Simulation summary

Ba2Mg6Si3 (P-62m); r²SCAN; volume: 25.9 Å³/atom
NiMn2Pt6Fe3 (C2/m, no. 12); MACE-MPA-0 (machine-learned potential) (remark: not the ground state); volume: 14.2 Å³/atom
rutile HfO2; SevenNet-l3i5 (machine-learned potential); volume: 12.7 Å³/atom; vs expt.: HfO2 (P21/c): volume = 11.53 Å³/atom (diffraction)
Al3Sc2Ge2 (C2/m, no. 12); SevenNet-0 (machine-learned potential); volume: 18.1 Å³/atom